First-principles data

1. Se in P3₁21, substitutional sulfur impurity (SSe), 1 out of 27: HSE06 calculated widest gap near the Fermi level 1.121 eV, calculated gap between filled and empty levels 1.121 eV; vs experimental value: undoped Se (hexagonal selenium, P3121): band gap = 1.8 eV (quoted experimental value)
2. Ge₆Si in Cm: GFN1-xTB (tight binding) calculated widest gap near the Fermi level 0.207 eV, calculated gap between filled and empty levels 0.207 eV
3. HfSnS₂Se₂ in P3m1, substitutional fluorine on the sulfur site (FS) (next to 3 Hf), 1 out of 8: HSE06 (remark: doubtful: the moment doesn't fit the electron count, so bands are partly filled on this k-mesh) calculated widest gap near the Fermi level 1.310 eV, calculated gap between filled and empty levels 0.000 eV, net spin moment of the cell 0.500 μB, largest spin moment on one atom 0.075 μB
4. SiO2 in C2: LDA calculated widest gap near the Fermi level 5.624 eV, calculated gap between filled and empty levels 5.624 eV; vs experimental value: SiO2 (amorphous, fused silica): band gap = 9.0 eV (298 K)
5. 3C-SiC in F-43m, substitutional phosphorus on the silicon site (PSi), 1 out of 16: PBEsol calculated widest gap near the Fermi level 1.253 eV, calculated gap between filled and empty levels 0.000 eV; vs experimental value: undoped SiC (β (cubic, 3C), F-43m): band gap = 2.3 eV
6. Li2InFeO4 in F222: PBE (remark: doubtful) calculated widest gap near the Fermi level 0.802 eV, calculated gap between filled and empty levels 0.802 eV
7. thortveitite-type Mg₂As₂O₇ in C2/m, substitutional phosphorus on the oxygen site (PO) (site 2 of 3), x_P = 14.3%: r²SCAN calculated widest gap near the Fermi level 2.049 eV, calculated gap between filled and empty levels 0.057 eV
8. Mo₂SSe₃ in P3m1, neutral sulfur vacancy (VS), 24-atom host supercell: GLLB-SC calculated widest gap near the Fermi level 0.225 eV, calculated gap between filled and empty levels 0.225 eV
9. NaLi₃S₂ in Fd-3m: PBE0 calculated widest gap near the Fermi level 5.110 eV, calculated gap between filled and empty levels 5.110 eV
10. Al₃PAs₂ in Cc, neutral arsenic vacancy (VAs) (site 1 of 2), 36-atom host supercell: HSEsol calculated widest gap near the Fermi level 1.298 eV, calculated gap between filled and empty levels 0.000 eV
11. In₄TeSe₂S in R3m, neutral tellurium vacancy (VTe), 32-atom host supercell: PBE+D3 calculated widest gap near the Fermi level 0.296 eV, calculated gap between filled and empty levels 0.296 eV
12. ZrSi₅N₈ in I-4, neutral oxygen in an interstitial position (Oᵢ), 28-atom host supercell: PBEsol calculated widest gap near the Fermi level 3.007 eV, calculated gap between filled and empty levels 3.007 eV
13. MgZn₄O₅ in R3m: HSE06 calculated widest gap near the Fermi level 2.607 eV, calculated gap between filled and empty levels 2.607 eV; vs experimental value: Zn0.8Mg0.2O (alloy, wurtzite, P63mc): optical gap = 3.75 eV (film, 300 K, nominal composition, Mg fraction 0.1725 by EDX, Tauc plot of absorption)
14. MgGeP2 in Pna21, Si substituting for Ge, 1 in 8: mBJ calculated widest gap near the Fermi level 2.179 eV, calculated gap between filled and empty levels 2.179 eV; vs experimental value: undoped MgGeP2 (sphalerite, F-43m): band gap = 2.0 eV
15. SnSi₄ in Cm, neutral oxygen in an interstitial position (Oᵢ), 30-atom host supercell: vdW-DF-C09 calculated widest gap near the Fermi level 0.497 eV, calculated gap between filled and empty levels 0.497 eV
16. InAlO₃ in R3m, substitutional nitrogen on the oxygen site (NO) (site 1 of 3), x_N = 8.33%: LDA calculated widest gap near the Fermi level 1.601 eV, calculated gap between filled and empty levels 0.000 eV
17. W₂SSe₃ in Pmn2₁: r²SCAN+rVV10 calculated widest gap near the Fermi level 1.106 eV, calculated gap between filled and empty levels 1.106 eV
18. KS in P-62m, neutral sulfur vacancy (VS) (site 1 of 2), 36-atom host supercell: HSE06@PBE calculated widest gap near the Fermi level 2.624 eV, calculated gap between filled and empty levels 2.624 eV
19. In₂GaAlO₆ in P-6m2: PBEsol+D3(BJ) calculated widest gap near the Fermi level 1.756 eV, calculated gap between filled and empty levels 1.756 eV
20. SnS₂ in I4₁/amd, substitutional bismuth on the tin site (BiSn), 1 out of 8: LDA (VWN) calculated widest gap near the Fermi level 0.341 eV, calculated gap between filled and empty levels 0.000 eV; vs experimental value: undoped SnS2 (hexagonal, P-3m1): band gap = 2.3 eV
21. Mg₃Cd₃S₃Te₂Se in P31m, neutral antisite selenium on the tellurium sublattice (SeTe), 36-atom host supercell: HSE06@PBE calculated widest gap near the Fermi level 1.878 eV, calculated gap between filled and empty levels 1.878 eV
22. wurtzite GeC in P6₃mc, substitutional cobalt on the germanium site (CoGe), 1 out of 24: PBE calculated widest gap near the Fermi level 1.056 eV, calculated gap between filled and empty levels 0.092 eV
23. GaAlN₂ in Cm: PBEsol calculated widest gap near the Fermi level 2.882 eV, calculated gap between filled and empty levels 2.882 eV
24. ZrSn3S8 in R-3m, Se substituting for S (next to 3 Sn), 1 in 16: PBE calculated widest gap near the Fermi level 0.595 eV, calculated gap between filled and empty levels 0.595 eV